Simulation summary

At the PBEsol level, Ga4N7Y3 in C2/m, no. 12 shows a V/N of 12 Å3/atom. According to PBEsol, CuAu-I ordered As2GaIn in P-4m2, no. 115 has a V/N of 25 Å3/atom. According to PET-OMat-S (machine-learned potential), Ti3SiO8 in C2/m (+0.8% biaxial strain in the (001) plane) has a V/N of 10 Å3/atom. At the PBE level, GeSn in Fmmm, no. 69 (+3% equibiaxial strain in (001)) shows a V/N of 25 Å3/atom. At the MACE-MPA-0 (machine-learned potential) level, GaInN2 in P3m1, no. 156 (-2.4% equibiaxial strain in (0001)) shows a V/N of 13 Å3/atom. At the r2SCAN level, Cr2N3Zr in I4/mmm, no. 139 (remark: not the ground state) shows a V/N of 10 Å3/atom. At the PBE level, AlAs4GaIn2 in P3m1, no. 156 shows a V/N of 27 Å3/atom. According to LDA, AuCdSb in P4/nmm, no. 129 (under 2 GPa) has a V/N of 23 Å3/atom. According to SevenNet-0 (machine-learned potential), NbO8TiV2 in Pmmm, no. 47 has a V/N of 11 Å3/atom. At the MACE-MPA-0 (machine-learned potential) level, 3R-CaSi2 in R-3m shows a V/N of 22 Å3/atom. When CaSi2 (P-3m1) is measured, the volume is 22.25 Å³/atom (diffraction). According to PBEsol, Te8WZr in P422, no. 89 has a V/N of 29 Å3/atom. At the PBEsol level, Ta6AlSiC4 in P-6m2 shows a V/N of 13 Å3/atom.